Formula, Symmetry, Functional, Volume [A^3/atom], expt.
Ni₂Al₅, "C2/m, No. 12", PBEsol, 14, -
Ga₃AsP₂, "Cc, No. 9", PET-OMat-S (machine-learned potential), 22, -
Cd₃TeSe₂, "Cm, No. 8", PET-MAD-S 1.6 (machine-learned potential), 31, -
InBP2, R3m, PBE, 18, -
Bi₃Fe₂NiS₈, "R3m, No. 160", PET-OMat-S (machine-learned potential), 22, -
Ni₃Fe, "Pmmn, No. 59", PBEsol, 11, Ni3Fe (Pm-3m): volume 11.14 Å³/atom (diffraction)
wurtzite GaN, "P6₃mc, No. 186", LDA, 11, volume 11.52 Å³/atom (diffraction)
MoPt2-type VNi₂, -, LDA, 11, volume 11.57 Å³/atom (diffraction)
ordered NiGe₀.₅Si₀.₅, "Pmn2₁, No. 31", PBE, 13, -
orthorhombic tridymite (SiO2), C2221, Vashishta (force field), 14, volume 15.08 Å³/atom (diffraction)
ordered In₀.₅Ga₀.₅P, "P3m1, No. 156", PBEsol, 23, -
ordered Ga₀.₈Al₀.₂Sb, "R3m, No. 160", PBEsol, 29, -